DFT results

formula; symmetry; expt.; theory; remark; result
Sc5Mg; R-3m; -; r²SCAN; -; heat of formation 0.04 eV/atom
NaInI4; P2/c; NaInI4 (P21/c): volume = 42.34 Å³/atom (diffraction); r2SCAN+rVV10; -; volume 37.7 Å³/atom
CaSi(OH)6; R3; -; r2SCAN+rVV10; -; total magnetic moment per atom 0.00 Bohr magnetons per atom
SrLa3Bi3Te; P4/mmm; -; r²SCAN; -; "D_calc 7.04 g/cm3; decomposition energy ΔEd (compound minus competing phases) 20 meV/atom; E_coh per atom 4.31 eV/atom; Fermi-level density of states 0.018 per eV per atom"
TlBi3O4Br4; Amm2; -; vdW-DF3-opt2; -; "D_calc 8.01 g/cm3; decomposition energy ΔEd (compound minus competing phases) 23 meV/atom"
BaMgZr2Se6; P-31m; -; r2SCAN+rVV10; -; volume 29.8 Å³/atom
ReMn2CuH6; Fm-3m; -; r2SCAN+rVV10; -; volume 8.0 Å³/atom
CsZnMnF6; Imma; -; r²SCAN; -; "D_calc 4.33 g/cm3; decomposition energy ΔEd (compound minus competing phases) -2 meV/atom; E_coh per atom 4.05 eV/atom"
LiH2PO4; Fdd2; LiH2PO4 (Pna21): volume = 10.29 Å³/atom (diffraction); r²SCAN; -; volume 9.1 Å³/atom
LuBiO2Cl2; P4mm; -; r2SCAN+rVV10; -; computed band gap 3.39 eV
TlAgCu2S2; C2/m; -; r2SCAN+rVV10; -; volume 19.0 Å³/atom
InVCl3; Imma; -; a study of an altermagnet's splitting in HSE06 (with r2SCAN+U+rVV10's k-mesh correction); from a coarse k-mesh; average altermagnetic splitting ⟨ΔE⟩ from HSE06 0.022 eV
GeAs; C2/m; -; r²SCAN; -; "shear modulus μ 18 GPa; Young's modulus (Y) 44 GPa"
NaTlO2; R-3m; -; r2SCAN+rVV10; -; "D_calc 8.15 g/cm3; decomposition energy ΔEd (compound minus competing phases) -163 meV/atom; E_coh per atom 3.55 eV/atom"
Li2CaAs2; I4/mmm; -; r2SCANh; -; volume 19.1 Å³/atom
Li2BaSn2N4; C2/m; -; r²SCAN; -; computed Eg (direct) 1.97 eV
zircon-type ScPO4; -; volume = 10.50 Å³/atom (diffraction); HSE06; -; volume 10.5 Å³/atom
PtIrSbTe2; Pna2_1; -; r2SCAN+rVV10; -; heat of formation -0.32 eV/atom
Cs2AgFeF6; Fm-3m; -; r2SCAN+U; -; computed band gap 2.44 eV
CeScSb; I4/mmm; -; r²SCAN; -; volume 28.3 Å³/atom
Pm2O3; P-3m1; -; r²SCAN; 4f moments left out; total magnetic moment per atom 0.00 Bohr magnetons per atom
TlCrF4; P4/mbm; -; r2SCAN+U; -; "maximum on-site magnetic moment 2.37 μB; Js 0.00 T; lowest energy among non-FM spin configurations, referenced to FM -10 meV per magnetic atom"
LaOsIrSi2; P4/nmm; -; r²SCAN; -; volume 17.8 Å³/atom
SCl8; P1; -; HSE06+D3; -; total magnetic moment per atom 0.00 Bohr magnetons per atom